First-principles data

Hg$_4$GeSTe$_4$ (space group I4mm); optB88-vdW; density of states within about 0.2 eV of the Fermi level: 0.375 states/eV per atom
WReSeS$_3$, isolated sheet; r²SCAN+rVV10; formation energy: -0.5 eV per atom
LaCrC$_2$ (space group Amm2), at 2 GPa; BLYP; net magnetic moment: 0.3 μB per atom
Sr$_2$MgBN$_3$ (space group P4/mmm); sX-LDA; calculated smallest direct gap: 1.109 eV
CsInS$_2$ (space group R$\bar{3}$m); DFT-PBEsol; volume: 26 Å³ per atom
Hg$_2$Sn$_2$SeTe$_3$ (space group C2/m); vdW-DF3-opt1; calculated band gap: 0.0 eV
Mg$_2$Cd$_2$S$_2$SeTe (space group Amm2); DFT-PBEsol; formation energy: -0.8 eV per atom
Mn3Se4 (space group Fd-3m), on the lattice of Ni3Se4; DFT-HSE06; calculated band gap: 0.0 eV
Ca$_2$WTiO$_6$ (space group C2/m); DFT-HSE06; bulk modulus: 195 GPa
RbCaSbBr$_6$ (space group P$\bar{3}$1c); DFT-HSE06; calculated band gap: 4.0 eV
C$_6$H$_6$N$_2$O$_2$S (space group P$\bar{1}$); rVV10; volume: 10 Å³ per atom [expt.: volume = 10.93 Å³/atom (293 K, diffraction)]
CoNi3Si4 (space group Pmc21); DFT-r2SCAN; lattice constant b: 5.659 Å; density: 6.114 g/cm³; mean distance to the nearest neighbour: 2.258 Å; shortest distance from Ni to its first shell of neighbours: 2.265 Å; longest distance from Ni to its first shell of neighbours: 2.714 Å
Cu$_2$CdSnSTe$_3$ (space group Cm); DFT-HSE06; calculated band gap: 0.7 eV
EuIn$_2$ (space group Imma); PBEsol+U; calculated band gap: 0.0 eV
GePbC$_2$ (space group P3m1); DFT-r2SCAN (remark: doubtful: it includes the strain energy of another functional's geometry); formation energy: 1.0 eV per atom
HfZr$_4$CN$_4$ (space group R3m); DFT-r2SCAN; volume: 12 Å³ per atom
Cd$_2$SnGeP$_3$As (space group Pc); MACE-MPA-0 (machine-learned potential); volume: 26 Å³ per atom
Cr$_2$Te$_2$BrI (space group Pmm2), spins ferromagnetic; DFT-HSE06; net magnetic moment: 1.0 μB per atom
CaTcF$_6$ (space group Fm$\bar{3}$m); DFT-PBEsol; formation energy: -2.7 eV per atom
MnN2Se2 (space group P-3m1), +1.5% biaxial strain in the (0001) plane; PBEsol+SOC; density of states within about 0.2 eV of the Fermi level: 0.202 states/eV per atom; largest spin moment on one atom: 3.031 μB; largest orbital moment on one atom, in size: 0.033 μB
Mg2GeO4 (space group Fd-3m); DFT-PBEsol; bulk modulus: 171 GPa [expt.: bulk modulus = 179 GPa (spinel, single crystal, 298 K, adiabatic)]
LiNbO3 (space group R3m); DFT-r2SCAN; elastic constant C33: 198.4 GPa; elastic constant C44: 7.52 GPa; Poisson's ratio (Hill average): 0.405 [expt.: LiNbO3 (trigonal, R3c): Poisson's ratio = 0.258 (single crystal, 293 K, Hill average of single-crystal constants, adiabatic, resonance)]
TbPtC$_2$ (space group Amm2); mBEEF; density of states within about 0.2 eV of the Fermi level: 0.799 states/eV per atom; mean Fermi velocity: 1.335 10⁵ m/s; spin polarisation near the Fermi level: -77.80 %; largest spin moment on one atom: 5.614 μB
Pd3Co3Pt2Ni2 (space group P4mm), on the lattice of Fe3Co3Pt2Ni2; DFT-r2SCAN; net magnetic moment: 0.9 μB per atom
TaV$_2$Ni$_6$Hg$_3$ (space group Cmmm); DFT-r2SCAN; volume: 14 Å³ per atom
Pb$_2$SnS$_3$ (space group Pmmn), +1% biaxial strain in the (001) plane; DFT-HSE06; calculated smallest direct gap: 1.246 eV; energy relative to the unstrained cell: 1.941 meV/atom; mean in-plane stress, positive in tension: 1.209 GPa
Pb3SnMgTe5 (space group R3m); MACE-MPA-0 (machine-learned potential); formation energy: -0.5 eV per atom
MgZnAl4O8 (space group Amm2); DFT-r2SCAN; median energy of the optical transitions: 13.38 eV
Gd3Ga5O12 (space group Ia-3d); PET-OMat-S (machine-learned potential); shear modulus (Hill average): 77.21 GPa; Young's modulus (Hill average): 197.8 GPa; elastic constant C11: 248.3 GPa; elastic constant C12: 101.9 GPa; elastic constant C44: 79.99 GPa; Poisson's ratio (Hill average): 0.281 [expt.: shear modulus = 88.25 GPa (garnet, single crystal, 298 K, Hill average of single-crystal constants, adiabatic, ultrasonic pulse), Young's modulus = 225 GPa (single crystal, undoped), C11 = 285.9 GPa (garnet, single crystal, 293 K, sample labelled [110]), C12 = 114.9 GPa (garnet, single crystal, 293 K, sample labelled [110]), C44 = 90.42 GPa (garnet, single crystal), Poisson's ratio = 0.281 (garnet, single crystal, 298 K, Hill average of single-crystal constants, adiabatic, ultrasonic pulse)]
Ba$_2$RuBiO$_6$ (space group Fm$\bar{3}$m); MVS (remark: not the ground state); mean electron effective mass: 1.67 electron masses
Mg$_3$N$_2$ (space group R$\bar{3}$c); LAK; calculated smallest direct gap: 2.049 eV [expt.: Mg3N2 (anti-bixbyite, Ia-3): band gap = 2.8 eV]
Mn$_3$TeO$_6$ (space group R$\bar{3}$); GW (G0W0 from r²SCAN); calculated band gap: 2.1 eV [expt.: band gap = 2.6 eV (powder, UV-vis diffuse reflectance)]